We ran PBE+D3(BJ) on ordered MoS1.5Te0.5 (space group P3m1) and found that its cell parameter a is 3.229 Å and its lattice parameter c is 12.45 Å.
When ZnAl2Se4 (space group I-4) is calculated with DFT (r2SCAN), the cell parameter a is 5.572 Å and the lattice parameter c is 10.90 Å. When it is measured, a = 5.503, c = 10.9 Å (defect chalcopyrite, 298 K).
We ran AM05 on a B-for-Si substitution (B_Si) in HfSiO4 (space group I-4m2) (+1% biaxial strain in the (001) plane (indexed on the ordered cell), 1 in 4) and found that its net spin magnetization integrated over the cell is 1 μB and its maximum site-projected spin moment is 0.195 μB.
We ran DFT (PBE) on Ti8Mn4Be3Os (space group Pm-3m) and found that its bulk modulus B0 is 165 GPa.
When B2 AlNi (space group Pm-3m) is calculated with SevenNet-l3i5 (machine-learned potential), the V/N is 12.0 Å³/atom. Experimentally, it has a volume of 11.96 Å³/atom (diffraction).
When a sheet of InSe (space group R3m) (2 layers) is calculated with DFT-LDA, the calculated band gap Eg is 0.90 eV. As measured, InSe (gamma, layered, R3m) has an optical gap of 1.9 eV (few layers, 2 layers, photoluminescence).
When Bi2O2IBr (space group Pmn21) is calculated with DFT (PBEsol), the εs is 28.0.
When the (110) surface of RuGe (space group Pm-3m) (12.7 Å film) is calculated with PET-OMAD-S (machine-learned potential), the surface formation energy is 1.33 J/m^2.
We ran DFT-LDA on the (100) facet of CuBaTeF (space group P4/nmm) (4.3 Å thick) and found that its average distance from each atom to its closest neighbor is 2.523 Å, its geometric slab thickness excluding atomic radii is 3.550 Å and its shortest interatomic distance is 2.506 Å.
When FeSi-type PtAl is calculated with PET-OMAD-S (machine-learned potential), the formation energy from the elements is -1.04 eV/atom. Experiment gives it a formation enthalpy of -47.95 kcal/mol, or -1.04 eV/atom (298 K).
When the (001) facet of rock-salt ScN (space group Fm-3m) (6.7 Å thick) is calculated with SevenNet-0 (machine-learned potential), the surface formation energy is 1.19 J/m^2.
When C substituting for N (site 3 of 4) in Ta5NbN6 (space group Pmm2) (1 in 12) is calculated with DFT (r2SCAN), the substitution energy is 1.84 eV.
We ran PBE+D3(BJ) on an ultrathin sheet of VMoS4 (space group Pmma) (thickness of 2 layers) and found that its cleavage energy Ecl is 0.61 J/m^2.
When a slab cut parallel to the (110) plane of CsCl (~14 Å thick, outermost Cl replaced by Br) is calculated with PBE0+D3(BJ)-ATM, the calculated smallest direct gap is 5.796 eV.
We ran PBE+D3(BJ) on a neutral vacant S site (Va_S) (site 3 of 4) in Sb4S4BrI3 (space group Pm) (supercell of 24 atoms) and found that its average outward displacement of the defect's nearest neighbors is -0.147 Å and its maximum host-atom displacement is 0.485 Å.
When a neutral vacant C site (Va_C) in NbTi2CN2 (space group P3m1) (24-atom supercell, elemental reference states) is calculated with DFT (PBE) (remark: doubtful: it includes the strain energy of another functional's geometry), the ΔEf is 0.94 eV.
We ran DFT (PBEsol) on a Zn-for-Al substitution (Zn_Al) in Al2CuRh (space group P4/mmm) (site fraction 1/16) and found that its cell parameter a is 2.966 Å, its lattice parameter c is 5.926 Å, its average distance from the impurity site to the 8 nearest atoms is 2.592 Å and its ΔV_atom/V_atom is -0.128 %.
When the (10-10) facet of alpha-NaS (17.6 Å thick) is calculated with PW91 (remark: doubtful: it includes the strain energy of another functional's geometry), the surface formation energy is 0.46 J/m^2.
When As2Se3 (space group C2/m) is calculated with r2SCAN+D3(BJ), the calculated band gap Eg is 0.59 eV. Measurements on As2Se3 (amorphous) find an optical gap of 1.76 eV (300 K, liquid quenched).
We ran DFT (PBEsol) on the neutral Li interstitial (Li_i) in Ge2SiN4 (space group Cc) (supercell of 28 atoms) and found that its maximum host-atom displacement is 0.235 Å.
We ran hybrid DFT (HSE06) on the (001) facet of ordered Ge0.5Si0.5O2 (space group P-421m) (16.7 Å thick) and found that its calculated smallest direct gap is 2.762 eV.
We ran DFT (PBE) on a neutral vacant Al site (Va_Al) in AlAg (space group Pmmn) (-1.2% biaxial strain in the (010) plane, 32-atom supercell) and found that its average outward displacement of the defect's nearest neighbors is -0.042 Å and its maximum host-atom displacement is 0.079 Å.
When the (110) facet of chalcopyrite GaCuSe2 (10.1 Å thick) is calculated with rSCAN (remark: doubtful: it includes the strain energy of another functional's geometry), the surface formation energy is 0.42 J/m^2.
When GaAlIn2O6 (space group Cm) is calculated with DFT-LDA (remark: doubtful), the directionally averaged hole effective mass (harmonic mean) is 1.977 m₀.